Calculations on NiAgCu6 (Pmm2) (-1% biaxial strain in the (010) plane) with r2SCAN meta-GGA yield an atomic volume of 11.9 Å³/atom. Calculations on B7N5P2 (R3m, No. 160) with DFT (PBEsol) yield an atomic volume of 7.3 Å³/atom. With r2SCAN+rVV10, we obtain for InBiSSe2 (P3m1) an atomic volume of 26.4 Å³/atom. Calculations on ZrTiC2 (P-3m1, No. 164) with DFT-LDA yield an atomic volume of 11.1 Å³/atom. Calculations on CoAuCu3In (P3m1, No. 156) with DFT (PBEsol) yield an atomic volume of 13.6 Å³/atom. Calculations on SnPt2S3Se3 (P3m1, No. 156) ((0001) biaxial strain, ε = -0.8%) with PET-OMat-S+D3(BJ) (machine-learned potential) (remark: doubtful: it relaxed to a cell whose proportions differ from the given one's by over 8%) yield an atomic volume of 20.0 Å³/atom. Measurements on unstrained YNbO4 (C2/c) find a volume of 12.36 Å³/atom (diffraction). With r2SCAN-L, we obtain for tetragonal YNbO4 (I4_1/a, No. 88) ((001) biaxial strain, ε = +2%) an atomic volume of 12.7 Å³/atom. With optB86b-vdW, we obtain for Mn2GaAl (P4/mmm, No. 123) an atomic volume of 12.5 Å³/atom. With DFT (PBEsol), we obtain for Pb2Mg6Se4Te3S (Fmm2, No. 42) an atomic volume of 30.9 Å³/atom. With DFT (PBEsol), we obtain for Zr4MnPdP2 (Pm, No. 6) an atomic volume of 17.2 Å³/atom. Calculations on Cd4Hg2SeTe5 (Cm, No. 8) (at a pressure of 1 GPa) with PET-OMat-S (machine-learned potential) yield an atomic volume of 34.5 Å³/atom. Measurements on unstrained GaAs (F-43m) find a volume of 22.59 Å³/atom (diffraction). With r2SCAN meta-GGA, we obtain for SC16 GaAs (uniaxially strained by -1.5% along [111]) an atomic volume of 20.9 Å³/atom. Calculations on RbCdInI4Br2 (C2, No. 5) ((001) biaxial strain, ε = +1.5%) with PET-MAD-S 1.6 (machine-learned potential) yield an atomic volume of 42.7 Å³/atom. When unstrained Mn2AlB2 (Cmmm) is measured, the volume is 9.35 Å³/atom (diffraction). Calculations on Mn2AlB2 MAB phase ((100) biaxial strain, ε = -1.2%) with HSE06 hybrid DFT yield an atomic volume of 8.6 Å³/atom. Experimentally, Nb5Si3 (I4/mcm) has a volume of 15.91 Å³/atom (diffraction). Calculations on Nb5Si3 (I4/mcm, No. 140) with HSE06 hybrid DFT yield an atomic volume of 15.9 Å³/atom. Calculations on Ti2MnIn (P4/mmm, No. 123) (at a pressure of 8 GPa) with MS2 yield an atomic volume of 15.0 Å³/atom.